First-principles data

At the DFT (PBEsol) level, Zn3Al2S5Se [R3, #146] (-1.5% biaxial strain parallel to (0001), zero out-of-plane strain) shows a calculated smallest direct gap of 2.500 eV.

At the TASK level, ordered Cd0.75Zn0.25S0.5Te0.5 [P3m1, #156] (P = 4.5 GPa) shows a calculated smallest direct gap of 1.454 eV.

At the HSE06 hybrid DFT level, ZrAuIn [F-43m] (-1.5% biaxial strain in the (111) plane) shows a calculated smallest direct gap of 0.803 eV.

At the r2SCAN meta-GGA level, Sc2FeRuIn2 [Amm2, #38] (+3.6% strain along the [100] axis, no transverse cell relaxation) shows a calculated smallest direct gap of 0.323 eV.

At the HSE06 hybrid DFT level, Nb4Rh4Ga2BiSb [I-4, #82] (lattice parameters set to Nb4Co4Ga2BiSb values) shows a calculated smallest direct gap of 0.946 eV.

In the lab, unstrained BeSe (zincblende, F-43m) shows a smallest direct gap of 5.5 eV (direct gap at zone centre). According to HSE06 hybrid DFT, zinc-blende BeSe [F-43m] (+3% biaxial strain in the (001) plane) has a calculated smallest direct gap of 4.912 eV.

In the lab, GaP (P63mc) shows a band gap of 2.19 eV (nanostructure, film, 10 K, photoluminescence excitation). According to GLLB-SC, wurtzite GaP [P63mc, #186] ((10-10) biaxial strain, ε = +2.4%) has a calculated smallest direct gap of 2.139 eV.

According to r2SCAN meta-GGA, Hf2TiSiC4 [P3m1, #156] (P = 4 GPa) has a calculated smallest direct gap of 1.292 eV.

At the BEEF-vdW level, Fr3ScF6 [I4/m, #87] (lattice parameters set to Fr3LuF6 values) shows a calculated smallest direct gap of 5.543 eV.

In the lab, GaN (wurtzite, P63mc) shows a band gap of 3.5 eV (300 K). According to TASK, GaN [R3m, #160] has a calculated smallest direct gap of 2.864 eV.

According to r2SCAN meta-GGA, Cs2AlCl5 [P4/mmm, #123] has a calculated smallest direct gap of 4.624 eV.

At the DFT-LDA level, ordered Hg0.25Mg0.75Te [Amm2, #38] (uniaxial strain ε = -2% along [001]) shows a calculated smallest direct gap of 1.129 eV.